Q: What does r²SCAN give for CoRu (R-3m, no. 166) (strained +5.4% in shear between [11-20] and [1-100]) (remark: not the ground state)?
A: The net magnetic moment μ is 1.15 μB per atom.

Task: estimate the r²SCAN result for Al2N4ScY (P4/mmm, no. 123).
Answer: density ρ 4.564 g/cm³, average nearest-neighbor distance 2.136 Å, a-axis length 3.164 Å, c-axis length 8.863 Å and average Y-site bond length (6 nearest neighbors) 2.264 Å

Experimentally, unstrained PtSe2 (P-3m1) has a volume of 20.18 Å³/atom (diffraction).
Q: What does vdW-DF-C09 give for 1T-PtSe2 (P-3m1) (+1.2% biaxial strain in the (0001) plane)?
A: The average volume per atom is 20.7 Å³ per atom.

Task: estimate the PBEsol+D3(BJ) result for Se2Si (Pa-3, no. 205) (remark: doubtful: it includes the strain energy of another functional's geometry).
Answer: energy per atom referenced to the Ibam structure 169.7 meV atom⁻¹